Calculated properties

CuAlSiTe4 (space group I-4), -1% biaxial strain in the (001) plane / PET-OMAD-S (machine-learned potential) / atomic volume 28 Å^3/atom
Hg₂Zn₂S₃Te (space group R3m, no. 160), -1% equibiaxial strain in (112̄0) / SOGGA / energy relative to the unstrained structure 1.271 meV/atom / mean biaxial stress (tension positive) -0.868 GPa
C₁₄H₁₈Ag₂Cl₄N₂ (space group C2/m, no. 12), +3% biaxial strain parallel to (001), zero out-of-plane strain / HSE06+D3 / calculated minimum direct band gap 1.851 eV / energy relative to the unstrained structure 0.982 meV/atom / mean biaxial stress (tension positive) 0.662 GPa
CsAgBr2Cl (space group I4/mmm) / TASK / reflectivity at 589 nm 23.72 % / 589 nm refractive index 0.939 / extinction coefficient at 589 nm 1.079 / 193 nm refractive index 1.786 / extinction coefficient at 193 nm 0.244
niobium carbide (space group P6̄m2, no. 187) / LDA / atomic volume 11 Å^3/atom [experimental value: NbC (Fm-3m): volume = 11.16 Å³/atom (diffraction)]
indium gallium scandium nitride In₄GaScN₆ (space group Pmm2, no. 25) / rSCAN / harmonic average of the effective mass of holes over crystal directions 0.315 m_0
Hg3Zn5S6Se2 (space group P3m1), -0.8% biaxial strain in the (0001) plane / Stillinger-Weber (force field) / atomic volume 22 Å^3/atom
rock-salt InAs (space group Fm-3m), on the lattice of InP / PBEsol / average DOS within approximately ±0.2 eV of the Fermi level 0.484 states/eV per atom / ⟨vF⟩ 9.220 10⁵ m/s / G_VRH 39.68 GPa / Hill Young's modulus EH 107.0 GPa / C11 248.7 GPa / C12 52.40 GPa [experimental value: unstrained InAs (F-43m): shear modulus = 29.5 GPa (isotropic average of measured elastic constants), Young's modulus = 74 GPa]
C₆H₁₈Cr₂N₁₂ (space group R3̄, no. 148), uniaxial ε_[11̄00] = +1.6%, ε⊥ = 0 / rVV10 / magnetic moment 0.2 Bohr magnetons per atom
niobium molybdenum lead germanide Nb₃Mo₃PbGe (space group R3, no. 146) / PET-OMat-S (machine-learned potential) / atomic volume 17 Å^3/atom
NbGeAs (space group P4/nmm, no. 129) / PBEsol / atomic volume 17 Å^3/atom
niobium cobalt germanide NbCoGe (space group Pnma, no. 62) / PBEsol / calculated bandgap 0.0 eV
sodium chromium selenide NaCrSe₂ (space group P3̄m1, no. 164) / r2SCAN / softest optical mode frequency at q = 0 (negative if unstable) 125.8 cm^-1
La2Pd4CuGa3 (space group P-4m2) / PBEsol / average DOS within approximately ±0.2 eV of the Fermi level 0.693 states/eV per atom
tetragonal cesium superoxide, +2.4% equibiaxial strain in (001) / PBEsol / softest optical mode frequency at q = 0 (negative if unstable) 106.3 cm^-1
Cd₂Zn₃SeSTe₃ (space group Cm, no. 8) / PBEsol (remark: doubtful: the gap is so narrow that the bands may be crossed or inverted) / calculated bandgap 0.1 eV